Simulation summary

Task: estimate the DFT-PBEsol result for ZnV2O6 (C2) (remark: doubtful: this method may have relaxed the cell to another structure than the given one; without LO-TO splitting).
Answer: highest optical phonon frequency at Γ 984 1/cm
Experimentally, ZnV2O6 (C2/m) has a highest zone-centre phonon of 914 cm⁻¹ (powder, Raman).

Q: What does SevenNet-0 (machine-learned potential) give for CoNiAl₂ intermetallic (No. 123) (remark: without LO-TO splitting)?
A: The highest optical phonon frequency at Γ is 286 1/cm.

Q: What does r²SCAN+D3(BJ) give for the cadmium hafnium oxide Cd₆HfO₈ (No. 225) (remark: without LO-TO splitting)?
A: The highest optical phonon frequency at Γ is 602 1/cm.

Task: estimate the DFT-PBEsol result for V₂WMo intermetallic (No. 225) (at the lattice parameters of Ta₂WMo) (remark: without LO-TO splitting).
Answer: highest optical phonon frequency at Γ 218 1/cm

Q: What does GFN1-xTB (tight binding) give for alpha-bismuth telluride ([112̄0] axis strained by +3%, remaining dimensions unchanged) (remark: without LO-TO splitting)?
A: The highest optical phonon frequency at Γ is 171 1/cm.
In the lab, unstrained Bi2Te3 (R-3m) shows a highest zone-centre phonon of 134 cm⁻¹ (single crystal, 298 K, A1g Raman mode, bulk, Raman spectroscopy).

Q: What does PET-OMAD-S (machine-learned potential) give for Ag2GeS3 (Cc) (-0.5% biaxial strain in the (010) plane) (remark: without LO-TO splitting)?
A: The highest optical phonon frequency at Γ is 402 1/cm.

Task: estimate the BEEF-vdW result for the potassium scandium telluride KScTe₂ (No. 194) (remark: without LO-TO splitting).
Answer: highest optical phonon frequency at Γ 227 1/cm

Q: What does hybrid DFT (HSE06) give for Ru3CN2 (Amm2) (on the lattice of Ta3CN2) (remark: without LO-TO splitting)?
A: The highest optical phonon frequency at Γ is 701 1/cm.

Q: What does MACE-MPA-0 (machine-learned potential) give for Na₂CaSiSe₄ (No. 121) (remark: without LO-TO splitting)?
A: The highest optical phonon frequency at Γ is 380 1/cm.

Task: estimate the PET-OMAD-S (machine-learned potential) result for the sodium strontium lanthanum sulfide NaSr₂LaS₄ (No. 10) (remark: without LO-TO splitting).
Answer: highest optical phonon frequency at Γ 263 1/cm

Q: What does DFT-PBEsol give for Ag₂ZnGeSeTe₃ (No. 8) (remark: without LO-TO splitting)?
A: The highest optical phonon frequency at Γ is 230 1/cm.

Task: estimate the HSE06+D3(BJ) result for In₃GaSe₃S (No. 160) ([11̄00]–[0001] shear strain: +1.5%) (remark: without LO-TO splitting).
Answer: highest optical phonon frequency at Γ 287 1/cm

Task: estimate the hybrid DFT (HSE06) result for Fr2MoOBr5 (I4mm) (on the lattice of Fr2MoOCl5) (remark: without LO-TO splitting).
Answer: highest optical phonon frequency at Γ 1015 1/cm

Q: What does DFT (r2SCAN) give for the barium copper oxide Ba₂CuO₃ (No. 71) (biaxial ε∥ = +0.75%, (001) plane) (remark: without LO-TO splitting)?
A: The highest optical phonon frequency at Γ is 474 1/cm.

Q: What does SevenNet-l3i5 (machine-learned potential) give for In₄AlN₂As₃ (No. 160) (remark: without LO-TO splitting)?
A: The highest optical phonon frequency at Γ is 613 1/cm.

Task: estimate the DFT (r2SCAN) result for the gold bismuth fluoride AuBiF₄ (No. 141) (remark: without LO-TO splitting).
Answer: highest optical phonon frequency at Γ 407 1/cm